Simulation summary

Within WC, Na2HgCl4 (sodium tetrachloromercurate(II)) (Cmmm, #65) is found to have a mean atomic volume of 25.4 Å³ per atom.
Within optPBE-vdW, In4P3As (Amm2) is found to have a mean atomic volume of 27.6 Å³ per atom.
MoTi3C2Si2 (Pmm2, #25) was studied in DFT-PBEsol, where its mean atomic volume equals 13.2 Å³ per atom.
Cs2ZrBr5I (I4mm, #107) (-0.8% (100) biaxial strain) was studied in DFT-PBEsol, where its mean atomic volume equals 36.2 Å³ per atom.
Ba2LuPO6 (Fm-3m, #225) (+0.8% (001) biaxial strain) was studied in r2SCAN+rVV10+SOC, where its mean atomic volume equals 12.6 Å³ per atom.
Within DFT-r2SCAN, Ga5AlN6 (Pmm2, #25) is found to have a mean atomic volume of 11.2 Å³ per atom.
V4MoAl (P4/mmm, #123) (under 6 GPa) was studied in DFT-PBEsol, where its mean atomic volume equals 13.2 Å³ per atom.
CaBiAsO6 (P312, #149) (-0.5% (11-20) biaxial strain) was studied in DFT-PBEsol, where its mean atomic volume equals 13.0 Å³ per atom.
Within HSE12s, Fe2Ni2Ga (R-3m, #166) (remark: doubtful) is found to have a mean atomic volume of 12.5 Å³ per atom.
HfTaMo2 (P4/mmm, #123) was studied in TPSS, where its mean atomic volume equals 17.3 Å³ per atom.
Within DFT-PBEsol, AuZn (Pmma, #51) is found to have a mean atomic volume of 15.3 Å³ per atom. In experiments on AuZn (Pm-3m), the volume is 16.23 Å³/atom (diffraction).
AlTaO4 (aluminium tantalate) (F-43m, #216) was studied in DFT-r2SCAN, where its mean atomic volume equals 23.7 Å³ per atom. Experimentally, AlTaO4 (C2/m) has a volume of 11.73 Å³/atom (diffraction).
Within DFT-r2SCAN, In2GaN3 (P-3m1, #164) (under 10 GPa) is found to have a mean atomic volume of 11.1 Å³ per atom.
Within DFT-r2SCAN, ZrPtIn (P63/mmc, #194) is found to have a mean atomic volume of 19.4 Å³ per atom.
Within DFT-HSE06, Cu6As2O6SeS (R3) (remark: doubtful: it relaxed to a cell whose proportions differ from the given one's by over 8%) is found to have a mean atomic volume of 17.3 Å³ per atom.
Within PET-OMAD-S (machine-learned potential), BeGa2SiN4 (I-42m) is found to have a mean atomic volume of 9.8 Å³ per atom.
Cs4ZnSb2 (R-3m, #166) was studied in DFT-HSE06, where its mean atomic volume equals 54.1 Å³ per atom.
Within SOGGA, Ag2HgSiS3Se (Cm, #8) is found to have a mean atomic volume of 22.0 Å³ per atom.
Within DFT-r2SCAN, Ga2PN (P4/mmm, #123) is found to have a mean atomic volume of 13.3 Å³ per atom.
Ti6O (P-31m, #162) (+1.2% uniaxial deformation along [0001]) was studied in r2SCAN+rVV10, where its mean atomic volume equals 15.2 Å³ per atom. As measured, unstrained Ti6O (P-31m) has a volume of 15.43 Å³/atom (diffraction).
Within MACE-MPA-0 (machine-learned potential), CsH2PO3S (Cm) is found to have a mean atomic volume of 17.9 Å³ per atom.
Within HSEsol, CoB2 (cobalt diboride) (P63/mmc, #194) is found to have a mean atomic volume of 7.4 Å³ per atom.
Ca2AgAl7 (P-4m2, #115) was studied in rev-vdW-DF2, where its mean atomic volume equals 20.7 Å³ per atom.
K2NaSbO4 (I-4, #82) was studied in DFT-PBEsol, where its mean atomic volume equals 18.3 Å³ per atom.
Within EAM (force field), Pt8NiPd (P4/m) (-1.6% biaxial strain in the (001) plane) is found to have a mean atomic volume of 14.4 Å³ per atom.
La4AsTe3 (Cmmm) was studied in DFT (LDA), where its mean atomic volume equals 31.0 Å³ per atom.
Within DFT (LDA), Au2CuSn (P4/mmm, #123) is found to have a mean atomic volume of 16.7 Å³ per atom.
Within DFT-PBEsol, half-Heusler ScPtSb is found to have a mean atomic volume of 21.0 Å³ per atom.
Ge3Si5 (R3m, #160) was studied in optPBE-vdW, where its mean atomic volume equals 21.7 Å³ per atom.
ScSeCl (P63mc, #186) was studied in HSE06+D3(BJ), where its mean atomic volume equals 23.6 Å³ per atom.
Within DFT (LDA), ScAgGa (P-6m2, #187) (+0.75% uniaxial deformation along [1-100]) is found to have a mean atomic volume of 17.3 Å³ per atom.
Within DFT-PBEsol, AgIr7 (P4/mmm, #123) (-0.5% (110) biaxial strain) is found to have a mean atomic volume of 14.3 Å³ per atom.